Simulation summary

When a freestanding sheet of trigonal MoSSe [P-3m1] (1 ML) is calculated with LDA (VWN), the calculated VBM–CBM gap is 1.68 eV. Measurements on MoSSe (P3m1) find an optical gap of 1.68 eV (film, 1 layer, photoluminescence).
We ran MACE-MPA-0 (machine-learned potential) on NaLiNb2O6 [R3] and found that its E<sub>mix</sub> (ref. LiNbO<sub>3</sub> and NaNbO<sub>3</sub>, both R3c) is 13.18 meV per atom.